Calculated properties

HISS gives the CsZnInP2 (010) surface (C2/m) (6.2 Å film) a calculated direct band gap of 0.748 eV.

When bulk ZnO (wurtzite, P63mc) is measured, the band gap is 3.2 eV. WC gives the zinc monoxide (110) surface (I4/m) (17.4 Å film) a calculated direct band gap of 1.329 eV.

HSE06@PBE gives SnGeSeTe (R3m) a calculated direct band gap of 0.669 eV.

HISS gives the Cd2OSe (110) surface (I-42d) (5.9 Å film) a calculated direct band gap of 2.542 eV.

HISS+SOC gives the (110) surface of Pb4SnSe5 (C2/m) (8.1 Å film) a calculated direct band gap of 1.361 eV.

DFT-HSE06 predicts that Sr2Zr3O8 (C2/m) has a calculated direct band gap of 5.771 eV.

r2SCAN+D3(BJ) predicts that the (010) surface of Rb4Au2O (C2/m) (8.7 Å film) has a calculated direct band gap of 1.288 eV.

DFT-HSE06 gives the (010) surface of La2ScInO6 (P21/c) (5.7 Å film) a calculated direct band gap of 4.253 eV.

HSE06+D3 predicts that a two-dimensional structure of ZrPtSe4 (C2/m) (2 layers) has a calculated direct band gap of 1.236 eV.

GW (G0W0 from PBEsol) predicts that a two-dimensional structure of Mo2SeS3 (Pm) (1 layer) has a calculated direct band gap of 2.559 eV.

DFT-HSE06 gives a two-dimensional structure of P2WO8 (P-3m1) (1 layer) a calculated direct band gap of 2.895 eV.

Experimentally, bulk Ag2GeS3 (Cmc21) has a smallest direct gap of 2.13 eV (powder, UV-vis diffuse reflectance). DFT-r2SCAN predicts that the Ag2GeS3 (100) surface (Imm2) (3.8 Å film) has a calculated direct band gap of 2.057 eV.

HISS gives the SrSn2Se3 (010) surface (Pmc21) (11.0 Å film) a calculated direct band gap of 1.857 eV.

HSE06+D3 gives a two-dimensional structure of BiSb5SeTe8 (Cm) (1 layer) a calculated direct band gap of 1.198 eV.

DFT-PBEsol gives a (100)-oriented slab of BiAlO3 (about 8 Å thick (on the ordered crystal's own axes), with Sc for the outermost Bi) a calculated direct band gap of 2.774 eV.

HSEsol predicts that the ScInZnSe3 (010) surface (P21/m) (7.8 Å film) has a calculated direct band gap of 2.054 eV.

HSE12s gives Pb4SnSe2Te3 (Imm2) a calculated direct band gap of 0.633 eV.

In experiments on Tl3AsSe3 (R3m), the band gap is 1.3 eV. HSE06@PBE gives thallium arsenic selenide (R3m) a calculated direct band gap of 1.195 eV.

SCAN gives the SrLaAsS (11-20) surface (R3m) (6.5 Å film) a calculated direct band gap of 0.643 eV.

GW (G0W0 from PBEsol) gives the Ca2MgO3 (001) surface (Immm) (19.5 Å film) (remark: doubtful) a calculated direct band gap of 3.668 eV.

PBEsol+D3(BJ) predicts that the BeZn3SeTe3 (010) surface (Cm) (6.2 Å film) has a calculated direct band gap of 2.205 eV.

HISS gives a two-dimensional structure of TiP2O6F2 (P-3m1) (1 layer) a calculated direct band gap of 4.997 eV and a hole effective mass mh* harmonically averaged over directions of 1.176 m0.

sX-LDA predicts that ZnTeMoO6 (P21212) has a calculated direct band gap of 4.164 eV.

HISS predicts that Au2BrI (P42cm) has a calculated direct band gap of 2.819 eV and a hole effective mass mh* harmonically averaged over directions of 0.527 m0.